Formula  Space group  Functional  Result  experimental value
Na₃PuO₄  Cmmm  r²SCAN+U  maximum local spin magnetic moment μ_spin within a sphere 2.70 μ_B  -
Ba₄La₂Cu₆O₁₃  Fmmm  r²SCAN+U  maximum local spin magnetic moment μ_spin within a sphere 0.59 μ_B; energy difference E_non-AM − EAM between the most stable non-altermagnetic and altermagnetic orders -15 meV per magnetic atom  -
LaY₃Sc  C2/c  r2SCAN  maximum local spin magnetic moment μ_spin within a sphere 0.33 μ_B; energy difference E_non-AM − EAM between the most stable non-altermagnetic and altermagnetic orders -3.0 meV per magnetic atom  -
CrNbSe₄  P-6m2  r²SCAN+rVV10  maximum local spin magnetic moment μ_spin within a sphere 2.43 μ_B  -
Gd₂Zr₂O₇ pyrochlore  -  r2SCAN  maximum local spin magnetic moment μ_spin within a sphere 6.86 μ_B; average spin splitting within 1 eV below the valence band maximum 0.023 eV; mean spin splitting ⟨ΔEs⟩ of the empty bands (lowest 1 eV) 0.011 eV  -
Ba₂NiF₆  I4/mmm  r²SCAN+U  maximum local spin magnetic moment μ_spin within a sphere 1.72 μ_B  ordered moment 1.9 μB (tetragonal, for Ni, 4.2 K)
Na₃US₄  P2/c  r2SCAN  maximum local spin magnetic moment μ_spin within a sphere 1.19 μ_B  -
Mn₂₂GaC₆  P-1  r2SCAN  maximum local spin magnetic moment μ_spin within a sphere 3.55 μ_B  -
Sr4Nb3VO12  Im-3m  r²SCAN+U  maximum local spin magnetic moment μ_spin within a sphere 1.80 μ_B  -
Ti₂PdPt  P4/mmm  r2SCAN  maximum local spin magnetic moment μ_spin within a sphere 0.64 μ_B  -
Y₁₂Co₅Ag  Immm  r2SCAN  maximum local spin magnetic moment μ_spin within a sphere 1.51 μ_B  -
KOsCl6  R-3  r²SCAN+rVV10  maximum local spin magnetic moment μ_spin within a sphere 1.59 μ_B  -
cupromolybdite (Cu₃Mo₂O₉)  -  r²SCAN+U  maximum local spin magnetic moment μ_spin within a sphere 0.73 μ_B; average spin splitting within 1 eV below the valence band maximum 0.005 eV; mean spin splitting ⟨ΔEs⟩ of the empty bands (lowest 1 eV) 0.001 eV; energy difference E_non-AM − EAM between the most stable non-altermagnetic and altermagnetic orders 0.7 meV per magnetic atom  ordered moment 0.74 μB (for Cu, the largest of the copper sites' moments, at 1.6 K, by neutron diffraction, on a powder)
CaCr₂HfO₆  R3  r²SCAN+U  maximum local spin magnetic moment μ_spin within a sphere 2.43 μ_B  -
KCoMnCl₅  C2/c  r²SCAN+U+rVV10  maximum local spin magnetic moment μ_spin within a sphere 4.43 μ_B; energy difference E_non-AM − EAM between the most stable non-altermagnetic and altermagnetic orders -6.4 meV per magnetic atom  -
Mn₂P₂O₇  P2₁/c  r²SCAN+U  maximum local spin magnetic moment μ_spin within a sphere 4.25 μ_B; energy difference E_non-AM − EAM between the most stable non-altermagnetic and altermagnetic orders -1.9 meV per magnetic atom  -
Cr₃NiN  P2₁/m  r2SCAN  maximum local spin magnetic moment μ_spin within a sphere 2.43 μ_B; energy difference E_non-AM − EAM between the most stable non-altermagnetic and altermagnetic orders -118 meV per magnetic atom  -
Ti₈CoNi₃  P4/mmm  r2SCAN  maximum local spin magnetic moment μ_spin within a sphere 1.23 μ_B  -
KAgPO₄  Pna2₁  r2SCAN  maximum local spin magnetic moment μ_spin within a sphere 0.26 μ_B; average spin splitting within 1 eV below the valence band maximum 0.008 eV; mean spin splitting ⟨ΔEs⟩ of the empty bands (lowest 1 eV) 0.005 eV; energy difference E_non-AM − EAM between the most stable non-altermagnetic and altermagnetic orders 0.0 meV per magnetic atom  -
Sr₃TiMoO₇  Imm2  r²SCAN+U  maximum local spin magnetic moment μ_spin within a sphere 1.00 μ_B  -
Gd₆IrO₁₂  R-3  r2SCAN  maximum local spin magnetic moment μ_spin within a sphere 6.83 μ_B  -
CdFe₂AsO₄  C2/c  r²SCAN+U  maximum local spin magnetic moment μ_spin within a sphere 3.34 μ_B; average spin splitting within 1 eV below the valence band maximum 0.029 eV; mean spin splitting ⟨ΔEs⟩ of the empty bands (lowest 1 eV) 0.028 eV; energy difference E_non-AM − EAM between the most stable non-altermagnetic and altermagnetic orders -1.1 meV per magnetic atom  -
FeH₂P₃O₁₀  P2₁/c  r²SCAN+U  maximum local spin magnetic moment μ_spin within a sphere 4.05 μ_B; energy difference E_non-AM − EAM between the most stable non-altermagnetic and altermagnetic orders -1.4 meV per magnetic atom  -
Ce₃Pd₄Si₄  Immm  r2SCAN  maximum local spin magnetic moment μ_spin within a sphere 0.91 μ_B  -
CsUBr6  R-3m  r²SCAN+U  maximum local spin magnetic moment μ_spin within a sphere 1.25 μ_B  -
Sr₄TiMo₃O₁₂  P2/m  r²SCAN+U  maximum local spin magnetic moment μ_spin within a sphere 1.04 μ_B  -
VPt₂Ag  P4/mmm  r2SCAN  maximum local spin magnetic moment μ_spin within a sphere 1.27 μ_B  -
RbAgFe₂Cl₈  C2/m  r²SCAN+U+rVV10  maximum local spin magnetic moment μ_spin within a sphere 3.88 μ_B  -
MnFeGa  Pnma  r2SCAN  maximum local spin magnetic moment μ_spin within a sphere 3.44 μ_B; average spin splitting within 1 eV below the valence band maximum 0.047 eV; mean spin splitting ⟨ΔEs⟩ of the empty bands (lowest 1 eV) 0.095 eV; maximum spin polarisation of the current 18 %; energy difference E_non-AM − EAM between the most stable non-altermagnetic and altermagnetic orders 11 meV per magnetic atom  -
Na₅Ce₃S₈  R-3m  r2SCAN  maximum local spin magnetic moment μ_spin within a sphere 0.39 μ_B  -
La₇HgBr₁₂  R-3  r²SCAN+rVV10  maximum local spin magnetic moment μ_spin within a sphere 0.51 μ_B  -
ZrTaVO₆  P4₂nm  r²SCAN+U  maximum local spin magnetic moment μ_spin within a sphere 1.55 μ_B; energy difference E_non-AM − EAM between the most stable non-altermagnetic and altermagnetic orders -0.9 meV per magnetic atom  -